Calculated properties

Formula; Symmetry; System; Functional; Remark; Result; measured
Ga4Al2As3P3; P3m1, no. 156; -; r²SCAN; -; "wavenumber of the lowest-lying optical phonon at the Brillouin zone centre (negative if imaginary) 45.44 cm-1; average lattice thermal conductivity at room temperature 40.58 W/mK; 300 K lattice thermal conductivity (LTC) transverse to the c axis 47.13 W/mK; average lattice thermal conductivity of the isotopically pure crystal at room temperature 41.62 W/mK"; -
2H-NbS2; P63/mmc; +6.75% shear strain between [1-100] and [0001]; rev-vdW-DF2; -; "density of states within about 0.2 eV of the Fermi energy 0.913 states/eV per atom; E_strained − E_unstrained 4.393 meV per atom; shearing stress 0.914 GPa"; -
AlCl3; R-3; -; CHGNet 0.3.0+D3(BJ) (machine-learned potential); without LO-TO splitting; ω_max(Γ) 332 cm-1; -
InGeP; Cm, no. 8; -; optB88-vdW; -; theoretical band-gap energy 0.00 eV; -
CaZn4S4Se; R3m; -; GGA-PBEsol; -; theoretical minimum direct band gap 1.423 eV; -
Zr3Si4C7; R3m, no. 160; -; vdW-DF3-opt2; -; volume 12.9 A^3/atom; -
MoNiCu; P-6m2, no. 187; -; HSE; -; volume 12.2 A^3/atom; -
AgCu5; P4/mmm, no. 123; -0.75% uniaxial strain along [110]; r2SCAN+SOC; doubtful: the k-mesh, or the interpolation on it, may be too coarse; "E_strained − E_unstrained 0.256 meV per atom; uniaxial normal stress (compression negative) -0.641 GPa"; -
ordered In0.25Ga0.75P0.25Sb0.75; P3m1, no. 156; +2% uniaxial strain along [0001], other dimensions held; GGA-PBEsol; -; wavenumber of the lowest-lying optical phonon at the Brillouin zone centre (negative if imaginary) 30.07 cm-1; -
Mo2Ru3Cu2Rh; Amm2, no. 38; -; r2SCAN+SOC; -; formation energy from the elements 0.04 eV atom⁻¹; -
WCu5; R32; -; PBEsol+SOC; -; "density of states within about 0.2 eV of the Fermi energy 0.858 states/eV per atom; highest spin moment of any atom 0.182 μB; largest orbital moment magnitude on any atom 0.024 μB"; -
Zr6RuIn2; P-62m, no. 189; -; r²SCAN; without LO-TO splitting; ω_max(Γ) 200 cm-1; -
Mn4Zn3GaSi4; Amm2, no. 38; -; r²SCAN; -; theoretical band-gap energy 0.00 eV; -
YLuVAsO8; I-4m2; -; GGA-PBEsol; -; "mean electronic dielectric constant ε∞ 4.036; direction-averaged n(0) 2.009; optical anisotropy Δn (ne − no) 0.186"; -
Pb3MgSnS5; R3m, no. 160; -; GGA-PBEsol; -; "GH 31.73 GPa; E_Hill 81.45 GPa; elastic stiffness coefficient c11 97.34 GPa; elastic stiffness coefficient c12 39.02 GPa; elastic stiffness coefficient c13 49.03 GPa; elastic stiffness coefficient c33 96.69 GPa"; -
GaAlO3; R3m, no. 160; -; PBEsol+D3; -; theoretical minimum direct band gap 1.760 eV; GaAlO3 (alloy, R-3c): band gap 6.45 eV (film, XPS energy-loss onset)
CuTa2Sb3; P-4m2; -; DFT-LDA; -; "density of states within about 0.2 eV of the Fermi energy 0.541 states/eV per atom; GH 85.52 GPa; E_Hill 215.2 GPa; elastic stiffness coefficient c11 218.0 GPa; elastic stiffness coefficient c12 115.1 GPa; elastic stiffness coefficient c13 99.66 GPa"; -
FeCo2AlC; P4/mmm; -; PBEsol+SOC; -; "density of states within about 0.4 eV of the Fermi energy 0.906 states/eV per atom; highest spin moment of any atom 0.449 μB; largest orbital moment magnitude on any atom 0.036 μB"; -
2H-TaS2; P63/mmc, no. 194; +1.5% uniaxial strain along [11-20]; DFT-LDA; -; "density of states within about 0.2 eV of the Fermi energy 0.782 states/eV per atom; E_strained − E_unstrained 2.255 meV per atom; uniaxial normal stress (compression negative) 2.698 GPa"; -
Cu4TiTe4; I-42m, no. 121; +1.5% uniaxial strain along [110]; HSE; -; theoretical minimum direct band gap 1.847 eV; -
SbTe5; P2/m, no. 10; +3% biaxial strain in the (001) plane; PET-OMAD-S (machine-learned potential); -; "E_strained − E_unstrained 2.992 meV per atom; direction-averaged in-plane stress σip (positive for tension) 0.449 GPa"; -
YTiCu2; P4/mmm, no. 123; -; vdW-DF-cx; -; volume 16.9 A^3/atom; -
MoWO5; Amm2; -; PET-MAD-S 1.6 (machine-learned potential); -; volume 13.2 A^3/atom; -
ordered KNa0.5Li0.5Te0.5Se0.5; I212121, no. 24; -; BEEF-vdW; doubtful: it includes the strain energy of another functional's geometry; formation energy from the elements -1.10 eV atom⁻¹; -
MoAgNi2; I-4m2, no. 119; -; DFT-LDA; -; "density of states within about 0.2 eV of the Fermi energy 1.090 states/eV per atom; mean Fermi speed 2.211 10⁵ m/s"; -
LiScI4; P2/m, no. 10; -; DFT-LDA; without LO-TO splitting; ω_max(Γ) 287 cm-1; -
Cu3RhAl4; Im-3m, no. 229; -; PET-OMat-S (machine-learned potential); -; volume 13.3 A^3/atom; -
SrInN; P4/nmm; -; HSE; -; formation energy from the elements -0.42 eV atom⁻¹; -
Zn5InGe; P4/mmm, no. 123; on the lattice of Au5InGe; r²SCAN; -; "average nearest-neighbor distance ⟨dNN⟩ 2.739 Å; mean radius of the first coordination shell around the zinc site 2.966 Å"; -
W2Co; Cmmm, no. 65; -; GGA-PBEsol; -; wavenumber of the lowest-lying optical phonon at the Brillouin zone centre (negative if imaginary) 96.12 cm-1; -
ZrTeS4; P2/m; +5.4% shear strain between [100] and [010]; HSE06+D3; -; wavenumber of the lowest-lying optical phonon at the Brillouin zone centre (negative if imaginary) -61.29 cm-1; -
BaO; P63/mmc, no. 194; at 2 GPa; PET-OMAD-S (machine-learned potential); -; volume 23.6 A^3/atom; -